DFT results

Within PET-OMat-S (machine-learned potential), ilmenite-type MgSnO3 [R-3] (at 5 GPa) is found to have a cell volume per atom of 11.3 A^3/atom.

Within GFN1-xTB (tight binding), C1 Ge3 [P-6m2] is found to have a cell volume per atom of 18.9 A^3/atom.

Hf3 Mo3 Sn2 [R32] was studied in SevenNet-l3i5 (machine-learned potential), where its cell volume per atom equals 18.9 A^3/atom.

Ag2CuSn [P21/m] was studied in PET-OMat-S (machine-learned potential), where its cell volume per atom equals 17.9 A^3/atom.

Within SevenNet-l3i5 (machine-learned potential), In2CO [R-3m] (-0.8% uniaxial strain along [0001]) is found to have a cell volume per atom of 13.9 A^3/atom.

Cr2 Ga6 Ta3 [Pmmn] was studied in PBE, where its cell volume per atom equals 15.3 A^3/atom.

Within PBE, Mo1 S5 Zr1 [Pm] (at 4 GPa) is found to have a cell volume per atom of 21.5 A^3/atom.

Li2 Nb1 O6 Ta1 [C2] was studied in PBEsol, where its cell volume per atom equals 11.9 A^3/atom.

Re1 Ru3 [P63/mmc] (ε_biax = +0.75% in the (10-10) plane) was studied in PET-OMAD-S (machine-learned potential), where its cell volume per atom equals 13.7 A^3/atom.

Within PBEsol, Mo1 N2 Nb1 [P-6m2] (at 10 GPa) is found to have a cell volume per atom of 9.9 A^3/atom.

Al2 Ca1 Ge2 [P-3m1] was studied in PET-OMAD-S (machine-learned potential), where its cell volume per atom equals 21.1 A^3/atom. Experiment gives Al2 Ca1 Ge2 (P-3m1) a volume of 21.68 Å³/atom (293 K, diffraction).

Within MACE-MPA-0 (machine-learned potential), RuCu4Al10 [R-3m] (+2.4% biaxial strain in the (0001) plane) is found to have a cell volume per atom of 16.9 A^3/atom.

Within rev-vdW-DF2, As1 Ge1 Pb1 Sb1 [R3m] is found to have a cell volume per atom of 28.1 A^3/atom.

Within PBEsol, Mo3 N2 W1 [Imm2] is found to have a cell volume per atom of 12.0 A^3/atom.

C1 N1 Nb1 Zr1 [P4/mmm] (ε_biax = -0.5% in the (001) plane) was studied in PET-OMat-S (machine-learned potential), where its cell volume per atom equals 11.8 A^3/atom.

Ge1 Si1 [Imm2] (ε_biax = -1% in the (001) plane) was studied in Tersoff (force field), where its cell volume per atom equals 21.0 A^3/atom.